{"compound": "LiPSe2", "space_group": "Cc, no. 9", "method": "DFT-PBE", "heat of formation [eV/atom]": -0.52}
{"compound": "cubic niobium mononitride", "method": "PET-OMAD-S (machine-learned potential)", "remark": "without LO-TO splitting", "top zone-centre optical mode [cm⁻¹]": 442}
{"compound": "CsKNiF6", "space_group": "F-43m, no. 216", "method": "MACE-MPA-0 (machine-learned potential)", "bulk modulus [GPa]": 25}
{"compound": "Si8C3Ge5", "space_group": "Pm, no. 6", "method": "GFN1-xTB (tight binding)", "remark": "without LO-TO splitting", "top zone-centre optical mode [cm⁻¹]": 727}
{"compound": "MgZn2O3", "space_group": "P-3m1", "method": "GW (G0W0@PBE)", "calculated direct band gap [eV]": 3.107, "measured": "MgZn2O3 (alloy, P63mc): band gap = 3.99 eV (film, optical transmission)"}
{"compound": "CaCl2", "space_group": "Fm-3m", "method": "DFT-PBEsol", "shear modulus (VRH average) [GPa]": 15.00, "E_VRH [GPa]": 40.36, "elastic modulus C11 [GPa]": 95.11, "elastic modulus C12 [GPa]": 17.69, "elastic modulus C44 [GPa]": 6.95}
{"compound": "YGaSc2Al2N6", "space_group": "C2, no. 5", "system": "at 4 GPa", "method": "GLLB-SC", "calculated direct band gap [eV]": 3.474}
{"compound": "MnFeTe2", "space_group": "P-3m1, no. 164", "method": "DFT (LDA)", "average v_F [10⁵ m/s]": 3.010, "maximum site-projected spin moment [μ_B]": 3.392}
{"compound": "cubic LaAlO3", "space_group": "Pm-3m", "system": "-1% uniaxial strain along [001]", "method": "DFT-PBEsol", "density [g/cm3]": 6.675, "mean nearest-neighbour (NN) spacing [Å]": 2.032, "shortest La nearest-neighbour distance [Å]": 2.654, "first-shell La bond distance (max.) [Å]": 2.671, "mean transverse strain ε_trans [%]": 0.267, "measured": "unstrained LaAlO3 (rhombohedral perovskite, R-3c): density = 6.51 g/cm³"}
{"compound": "Ba2ZrSnO6", "space_group": "Fm-3m", "method": "WC", "calculated direct band gap [eV]": 4.104, "measured": "BaZr0.5Sn0.5O3 (alloy, Pm-3m): band gap = 4.2 eV (UV-vis diffuse reflectance at room temperature)"}
{"compound": "spinel CdAl2O4", "space_group": "Fd-3m", "system": "+1.6% uniaxial strain along [001], other dimensions held", "method": "HSE06@PBE", "calculated direct band gap [eV]": 4.303}
{"compound": "PbSi4Ge5", "space_group": "R3m", "method": "DFT-PBE", "heat of formation [eV/atom]": 0.13}